Simulation summary

| Compound | Symmetry | lab value | Functional | Volume per atom [Å3/atom] |
|---|---|---|---|---|
| Na2Tl3AgCl6 | C2/m | - | r2SCAN+rVV10 | 26 |
| Rb3NaBr4 | Cmmm | - | r2SCAN+rVV10 | 37 |
| BiAuIn₄Se₈ | R3m, no. 160 | - | r2SCAN+rVV10 | 27 |
| FrTcF₆ | R3̄m, no. 166 | - | r²SCAN | 20 |
| TiV₃Ge₂C₂ | P3m1, no. 156 | - | r²SCAN | 12 |
| MnRh₄Ir | Cmmm, no. 65 | - | r²SCAN | 14 |
| Zr₃RuIr₂ | Cmmm, no. 65 | - | r²SCAN | 18 |
| Ca₂NiCoO₆ | I4/m, no. 87 | - | r2SCAN+U | 10 |
| Ti2CrAu | P4/mmm | - | r²SCAN | 15 |
| Ca₃Zn₂In₃ | Cmcm, no. 63 | - | r²SCAN | 26 |
| Cs2RbCeCl6 | Fm-3m | - | r2SCAN+U | 40 |
| ZrCuAgZn | F4̄3m, no. 216 | - | r²SCAN | 16 |
| Ce(IO3)3 | P21/c | volume 15.64 Å³/atom (290 K, diffraction) | r²SCAN | 16 |
| Cs₂NaMnO₄ | P2₁/m, no. 11 | - | r2SCAN+U | 19 |
| La6NiSn2 | P-62m | - | r²SCAN | 31 |
| ZnMnScS4 | Imma | - | r²SCAN | 20 |
| SbBO₃ | Cc, no. 9 | - | r2SCAN+rVV10 | 14 |
| Ra2AsI | R-3m | - | r2SCAN+rVV10 | 45 |
| La₄PdSn₈ | Pmm2, no. 25 | - | r²SCAN | 29 |
| K₂CoPd₂O₆ | C2/m, no. 12 | - | r2SCAN+U | 14 |
| Mn6FeSnN2 | P4/mmm | - | r²SCAN | 13 |
| LaYMn2Si2 | P4mm | - | r²SCAN | 21 |
| Sr₆MgAg₂ | Immm, no. 71 | - | r²SCAN | 40 |
| HfRu₂Zn | P4/mmm, no. 123 | - | r²SCAN | 15 |
| AuNb₂Se₄ | P3m1, no. 156 | - | r2SCAN+rVV10 | 21 |
| LaMg₂Bi₃ | Pmc2₁, no. 26 | - | r2SCAN+rVV10 | 30 |
| Ti₂Nb | Pmmn, no. 59 | - | r²SCAN | 18 |
| Cd₂RhNpO₈ | Cmmm, no. 65 | - | r²SCAN | 13 |
| C6H5N2O6Rb | P21/c | volume 11.29 Å³/atom (293 K, diffraction) | r2SCAN+rVV10 | 11 |
| SrRhCuH6 | P312 | - | r²SCAN | 10 |
| V₆O₁₁ | Cmcm, no. 63 | V6O11 (P-1): volume 10.00 Å³/atom (diffraction) | r2SCAN+U | 11 |
| YFePoO₆ | P3̄1c, no. 163 | - | r2SCAN+U | 13 |